Computed values

Formula  Symmetry  System  measured  Method  Remark  Result
MoPb2  No. 140  -  -  PET-OMat-S (machine-learned potential)  -  energy of formation 0.41 eV per atom
CaP4Ru4Sr  No. 65  -  -  GGA-PBEsol  -  mean distance from Ca to its 16 nearest neighbours 3.206 Å
Mg3YAu4  P4/mmm  on the lattice of Mg3YPd4  -  OFR2  -  density of states within about 0.2 eV of the Fermi level 0.390 states/eV per atom
Cu2PdZn3  No. 123  -  -  r²SCAN  -  resistivity times mean free path, ρλ (along c) 9.862 10⁻¹⁶ Ω m²
Al2InN4Sc  No. 10  -  -  MVS  -  mean electron mass 0.57 electron masses
Ac2H4S  No. 166  -  -  PET-OMat-S+D3(BJ) (machine-learned potential)  -  shear modulus (Hill average) 41.30 GPa; Young's modulus (Hill average) 104.0 GPa; elastic constant C11 145.4 GPa; elastic constant C12 46.61 GPa; elastic constant C13 36.85 GPa; elastic constant C33 119.3 GPa
Al2CaMgPd2  No. 164  -  -  r²SCAN  -  resistivity from phonons at 300 K (in the basal plane) 9.463 μΩ cm; resistivity from phonons at 300 K (along c) 40.77 μΩ cm; electron-phonon coupling constant λ 0.517; electrons' mean free path at 300 K 9.872 nm
V4AuCuC2  P-6m2  -  -  GGA-PBEsol  -  density of states within about 0.2 eV of the Fermi level 0.670 states/eV per atom; shear modulus (Hill average) 87.81 GPa; Young's modulus (Hill average) 230.1 GPa; elastic constant C11 350.9 GPa; elastic constant C12 135.5 GPa; elastic constant C13 135.3 GPa
AlGa3PSb3  No. 8  -  -  PET-OMat-S (machine-learned potential)  -  elastic Debye temperature 279.0 K
AsGaIn3Sb3  No. 160  -  -  MACE-MPA-0 (machine-learned potential)  -  bulk modulus 45 GPa
GaInN4Sc2  No. 12  -  -  PET-OMAD-S+D3(BJ) (machine-learned potential)  -  mean lattice thermal conductivity at 300 K 7.878 W/(m K); mean lattice thermal conductivity at 300 K with a single isotope of each element 7.892 W/(m K)
Ba2BiCs2Sb  No. 115  -  -  r2SCAN+D3(BJ)-ATM  doubtful  hole mass (harmonic mean over directions) 1.057 m_e
Sc4P3S  Cmmm  -  -  GGA-PBEsol  -  energy of formation -1.73 eV per atom
PdRuSi  No. 216  -  -  GGA-PBEsol  -  energy of formation -0.43 eV per atom
Ca4S2SeTe  No. 47  -  -  r²SCAN  -  volume 26.3 Å³ per atom
Si2Te3S  Cm  -  -  rVV10  -  mean electron mass 0.46 electron masses
InPt2Sc  No. 63  -  -  GGA-PBEsol  -  energy of formation -0.92 eV per atom
CuInTe2  No. 8  -  CuInTe2 (I-42d): volume = 29.33 Å³/atom (diffraction)  PET-OMAD-S (machine-learned potential)  -  volume 29.6 Å³ per atom
YWN3  R3c  -2% uniaxial strain along [11-20]  -  GGA-PBEsol  -  energy relative to the unstrained cell 2.885 meV/atom; uniaxial stress, positive in tension -4.106 GPa
Au3GeMg3  No. 166  -  -  optB86b-vdW  -  density of states within about 0.2 eV of the Fermi level 0.346 states/eV per atom
ordered KSe0.5S0.5  No. 186  -  -  MACE-MPA-0 (machine-learned potential)  -  volume 33.9 Å³ per atom
BeHg3Mg2Se3Te3  No. 8  -  -  HISS  -  calculated band gap 1.30 eV
BrCl3Li2Zn  No. 8  -  -  GGA-PBEsol  -  mean electron mass 0.41 electron masses
Ag2Mo2RhRu3  No. 38  -  -  r²SCAN  -  density of states within about 0.2 eV of the Fermi level 0.691 states/eV per atom
IrMg4Rh3  No. 166  -  -  GGA-PBEsol  -  bulk modulus 135 GPa
AuNi2Zn3  No. 123  -  -  HSE  -  lowest optical phonon at the zone centre (negative if imaginary) 51.32 cm⁻¹
Sr4In6O12Te  I-43m  -  -  r²SCAN  -  lattice constant a 10.24 Å; density 4.199 g/cm³; mean distance to the nearest neighbour 2.162 Å; mean distance from Sr to its 3 nearest neighbours 2.399 Å
K2SrMg2S4  C2/m  -  -  GGA-PBEsol  -  hole mass (harmonic mean over directions) 1.019 m_e; shear modulus (Hill average) 12.29 GPa; Young's modulus (Hill average) 31.63 GPa; Poisson's ratio (Hill average) 0.287; longitudinal speed of sound in a polycrystal 4.138 km/s
Al2Ir2Nb3NiZn  No. 38  -  -  MACE-MPA-0 (machine-learned potential)  -  volume 15.3 Å³ per atom
TaMo5  Cmmm  -  -  r2SCAN+SOC  -  density of states within about 0.2 eV of the Fermi level 0.479 states/eV per atom
CoNiPt2Si2  No. 160  +0.75% biaxial strain in the (0001) plane  -  GGA-PBEsol  without LO-TO splitting  top optical phonon 384 cm⁻¹
Mo3S6Te2Ti  No. 156  +3% biaxial strain in the (0001) plane  -  r2SCAN+D3(BJ)  -  calculated band gap 0.00 eV